Calculated properties

When SiSn (P-6m2) (at 2 GPa) is calculated with LDA (remark: doubtful: the gap is so narrow that the bands may be crossed or inverted), the calculated minimum vertical band gap is 0.190 eV.
As measured, LaSF (P4/nmm) has a band gap of 2.71 eV (powder, diffuse reflectance). We ran PBEsol on LaSF (Pnma) and found that its calculated minimum vertical band gap is 2.991 eV.
We ran r²SCANh on Sr3Al2As3P (C2) (uniaxial strain ∥ [100]: +1.2%) and found that its calculated minimum vertical band gap is 2.006 eV.
We ran HSE06 on PbAt2 (P63mc) and found that its calculated minimum vertical band gap is 2.114 eV.
As measured, Ga0.5In0.5As (alloy, F-43m) has a band gap of 0.72 eV (polycrystal, 300 K, direct, n = 5e16 to 2.5e18 cm-3, photoconductivity). When InGaAs2 (R3m) (fixed InGaP2 cell) is calculated with HSE06, the calculated minimum vertical band gap is 1.106 eV.
When Mn2GeSe4 (I-42m) is calculated with GW (G0W0@r²SCAN), the calculated minimum vertical band gap is 2.363 eV.
Experimentally, SiO2 (P42/mnm) has an optical gap of 8.75 eV (single crystal, 290 K, optical absorption threshold). When silicon dioxide (C2221) is calculated with optB88-vdW, the calculated minimum vertical band gap is 5.542 eV.
We ran DSH on Ac2SH4 (R-3m) and found that its calculated minimum vertical band gap is 4.101 eV.
When unstrained BaTiO3 (P4mm) is measured, the smallest direct gap is 3.05 eV (298 K, optical absorption). We ran HSE06 on rhombohedral BaTiO3 (R3m) (+1.5% uniaxial strain along [11-20]) and found that its calculated minimum vertical band gap is 4.291 eV.
We ran PBEsol on ZrOSe (P4/nmm) (on the lattice of ZrOS) (remark: doubtful: the gap is so narrow that the bands may be crossed or inverted) and found that its calculated minimum vertical band gap is 0.075 eV.
When BaInGeH (P3m1) is calculated with r2SCAN, the calculated minimum vertical band gap is 0.569 eV.
When Pb3GeSe4 (R-3m) (on the lattice of Pb3SnSe4) is calculated with LC-ωPBE, the calculated minimum vertical band gap is 5.069 eV.